Boltzmann equation in the hybrid HSE06+D3 predicts that Bi2GeTe4 in #166 (temperature: 300) has an average lattice thermal conductivity at 300 K from the Boltzmann transport equation (HSE06) of 1.23 W/mK, a lattice contribution to the thermal conductivity at 300 K, minimized over direction (Boltzmann equation, HSE06 hybrid functional) of 0.88 W/mK, a κph anisotropy ratio (max/min, 300 K, HSE06-BTE) of 1.60, a HSE06-BTE average phonon linewidth normalized by frequency at 300 K of 3.40 % and a HSE06 BTE fraction of phonon thermal conductivity arising from intermode tunneling at 300 K of 16.00 %. Experimentally, it has a thermal conductivity of 0.45 W/(m K) (295 K, less the electrons' part, lattice part quoted from Chen et al.).
r²SCAN predicts that Al6Fe5 in #139 has a density ρ of 5.18 g/cm^3 and an atomisation energy per atom of 4.27 eV atom⁻¹.